Computed values

When an isolated sheet of ordered MoS₀.₅Se₁.₅ (uniaxially strained in-plane by +1%, normal to a shortest lattice vector) is calculated with HSEsol, the computed band gap E_g is 2.09 eV.

When PdPtFeCr [Pmm2] (at the lattice parameters of CrFePtNi) is calculated with DFT-PBEsol, the computed band gap E_g is 0.00 eV.

When β-carborundum is calculated with B3PW91, the computed band gap E_g is 2.94 eV. Experimentally, it has a band gap of 2.3 eV (3C, indirect).

When In₂ScYN₄ [Cm] is calculated with DFT (LDA), the computed band gap E_g is 1.28 eV.

When β-NbNO is calculated with DFT-PBEsol, the computed band gap E_g is 1.57 eV. When NbNO (P21/c) is measured, the band gap is 2.1 eV (film).

We ran PBE+D4 on monoclinic barium bismuth oxide [C2/m] (+2.25% shear deformation between [100] and [010]) and found that its computed band gap E_g is 0.00 eV.

When Ti₃La₂Li₂O₁₀ [I4/mmm] is calculated with PBEsol+U, the computed band gap E_g is 2.65 eV. Experiment gives it a band gap of 3.64 eV (powder).

When GaInScN₃ [C2/m] (at the lattice parameters of ScInAlN₃) is calculated with DFT (LDA), the computed band gap E_g is 1.68 eV.